Crystal, Space group, Theory, Volume [Å³/atom], experiment
trichromium silicide, Pm-3n, GGA-PBEsol, 11.1, volume = 11.81 Å³/atom (diffraction)
cubic lithium zinc antimonide, -, r²SCAN, 20.4, -
inverse perovskite Ti3InN, -, r²SCAN, 14.8, -
α-caesium lead triiodide, -, r²SCAN+rVV10, 49.3, "CsPbI3 (Pnma): volume = 44.51 Å³/atom (295 K, diffraction)"
caesium hexafluorogermanate, Fm-3m, r²SCAN, 20.1, volume = 20.18 Å³/atom (diffraction)
LiBaSb, P63/mmc, r²SCAN, 32.1, "volume = 31.22 Å³/atom (293 K, diffraction)"
α-titanium nitride bromide, -, r²SCAN+D4, 18.4, volume = 18.26 Å³/atom (diffraction)
Nb3Tl, Pm-3n, GGA-PBEsol, 18.4, volume = 18.58 Å³/atom (diffraction)